At the PET-MAD-S 1.6 (machine-learned potential) level, Cd2Si2AsP3 (No. 5) shows a shear modulus (Hill average) of 37.95 GPa, a Young's modulus (Hill average) of 97.19 GPa, a Poisson's ratio (Hill average) of 0.281, a longitudinal speed of sound in a polycrystal of 5.405 km/s, a transverse speed of sound in a polycrystal of 2.985 km/s and an elastic Debye temperature of 354.1 K.
At the DFT-HSE06 level, ScPtNi2 (No. 123) (pressurized to 10 GPa) shows a volume of 13.1 Å³ per atom.
At the PBEsol+D3(BJ)-ATM level, CaCdNH (No. 186) shows a bulk modulus of 72 GPa.
According to evGW0@r2SCAN, SrCaAuSb (No. 216) (-0.75% axial strain in the [100] direction) has a calculated band gap of 0.78 eV.
According to DFT-PBEsol, ZrPtGe (No. 11) has a lowest optical phonon at the zone centre (negative if imaginary) of 69.19 cm⁻¹.
According to DFT-HSE06, MnRhCoSi (No. 216) has a formation energy of -0.70 eV per atom.
At the DSH level, Mg2Cd3SSe4 (No. 44) shows a calculated band gap of 2.99 eV.
At the B3LYP level, hexagonal diamond silicon (+1.5% (10-10) biaxial strain) shows a calculated band gap of 1.50 eV. When unstrained Si (4-layer polytype, P63/mmc) is measured, the band gap is 1.2 eV (optical transmission).